L11 NiCu, at a pressure of 4.5 GPa by EAM (force field) → V/N 11.1 Å^3/atom
La₂ScTaO₇ (Cmmm), at the lattice parameters of La₂YTaO₇ by PBE → ⟨dNN⟩ 2.168 Å, Sc-site bond length averaged over the 8 nearest neighbours 2.515 Å
2H-WSSe (P6₃mc) by PBE+D3(BJ) → energy difference ΔE with respect to the P-6m2 ordered configuration -6.392 meV atom⁻¹
1T-nickel ditelluride, (10-10) plane strained biaxially by +0.75% by PBE+D3(BJ) → calculated band gap Eg 0.00 eV [lab value: unstrained NiTe2 (P-3m1): band gap = 0 eV (a metal, no gap)]
Y3ScHg4 (Im-3m) by PET-OMat-S (machine-learned potential) (remark: without LO-TO splitting) → maximum zone-center phonon frequency (no LO-TO splitting) 154 cm^-1
MgCdZn₄O₆ (Cm), -2.4% strain along the [010] axis, no transverse cell relaxation by PBE → CBM effective mass 0.16 m_0
Pd₃Ir₃GeSi₂ (P-6) by PBE (remark: doubtful: it includes the strain energy of another functional's geometry) → E_form -0.44 eV per atom
cubic perovskite YAlO3 (Pm-3m), at 2 GPa by PBEsol (remark: doubtful) → enthalpy with the R-3c phase taken as zero 101.0 meV atom⁻¹
B₄N₃P (Amm2) by GFN1-xTB (tight binding) → lowest zone-centre optic mode frequency (negative when imaginary) 278.4 cm^-1
Hf₃NbO₈ (Amm2), (001) plane strained biaxially by +1.5% by WC → calculated band gap Eg 0.00 eV
Fe₂MnPt₃Ni₂ (Pmmm) by PBE (remark: not the ground state; doubtful: it includes the strain energy of another functional's geometry) → E_form -0.20 eV per atom
TiIrPd₂Si₄ (Pm) by LDA → N(E) within ~0.2 eV of EF 0.288 states/eV per atom
Mo2STe3 (P3m1), P3m1 order with 18% unlike pairs by PET-OMAD-S (machine-learned potential) (remark: doubtful: it includes the strain energy of another functional's geometry) → E_form -0.39 eV per atom
ordered InP₀.₈Sb₀.₂ (R3m), (11-20) plane strained biaxially by -1% by PBEsol → calculated band gap Eg 0.00 eV
Ag3Cu3Sn2 (Pmm2), -1.5% biaxial strain in the (100) plane by LDA → distance from copper to the furthest atom in its first coordination sphere 2.968 Å, strain component in the direction normal to (100) 1.764 %
Pb₂Si₃C₄Ge (R3m), at the lattice parameters of Sn₂Si₃C₄Ge by rev-vdW-DF2 → ⟨dNN⟩ 2.032 Å, average distance from the Pb site to its first coordination shell 2.234 Å
Mg₂Cd₂Zn₃O₇ (R3m), biaxially strained by +2.4% in the (0001) plane, cell otherwise fixed by PBE → ⟨dNN⟩ 2.040 Å, shortest Zn–X distance (X in the first shell) 1.991 Å, distance from zinc to the furthest atom in its first coordination sphere 2.081 Å
BIT (C2/m) by HSEsol → calculated band gap Eg 3.11 eV [lab value: Bi4Ti3O12 (phase not stated): band gap = 3.1 eV]
CdZnIn4O8 (F-43m), -0.75% uniaxial strain along [001] by PBEsol (remark: doubtful) → reciprocal of the direction-averaged inverse hole effective mass 2.741 m_0
chromic bromide, two-dimensional crystal, ε_biax = +0.5% in plane by HSE06 → electron affinity 4.68 eV
w-boron nitride by PET-OMAD-S (machine-learned potential) → V/N 5.9 Å^3/atom [lab value: BN (F-43m): volume = 5.91 Å³/atom (diffraction)]
AlB₃As₄ (Amm2) by r2SCAN → CBM effective mass 0.32 m_0
Hg₂In (I4/mmm) by PBE+D3(BJ) → N(E) within ~0.2 eV of EF 0.359 states/eV per atom, average Fermi velocity 12.50 10⁵ m/s
PbZnS₂ (R-3m) by PET-MAD-S 1.6 (machine-learned potential) → second-order elastic constant C44 29.51 GPa, ν_VRH 0.363, longitudinal wave velocity of the polycrystalline aggregate 3.964 km/s, S-wave velocity of the polycrystalline material 1.838 km/s, Debye temperature ΘD from the average sound velocity 223.5 K
ScHf3Al12 (P4mm), -2% uniaxial strain along [001] by PBE → N(E) within ~0.4 eV of EF 0.302 states/eV per atom, total energy per atom referenced to zero strain 3.840 meV atom⁻¹, uniaxial stress (tension positive) -3.701 GPa
IrNiGe₂ (Pmn2₁), (001) plane strained biaxially by -1% by PBEsol → distance from germanium to the furthest atom in its first coordination sphere 2.602 Å, strain component in the direction normal to (001) 1.197 %
In6WO12 (R-3), -1% uniaxial strain along [1-100] by HSE06@PBE → calculated smallest valence-to-conduction band gap at the same k-point 3.662 eV
molybdenum by PBEsol → bulk modulus B0 284 GPa [lab value: bulk modulus = 261 GPa (bcc)]
CdCu₃SnSiO₈ (R3m) by PBEsol → bulk modulus B0 142 GPa
B2 ruthenium monosilicide, (110) plane strained biaxially by -1.5% by PBEsol (remark: without LO-TO splitting) → maximum zone-center phonon frequency (no LO-TO splitting) 290 cm^-1
YScAlN₃ (P3m1), -1.2% [1-100] uniaxial strain by PET-OMAD-S (machine-learned potential) → V/N 11.1 Å^3/atom
Mn₂PI (Cm), -3% [100] uniaxial strain by PBE → V/N 20.0 Å^3/atom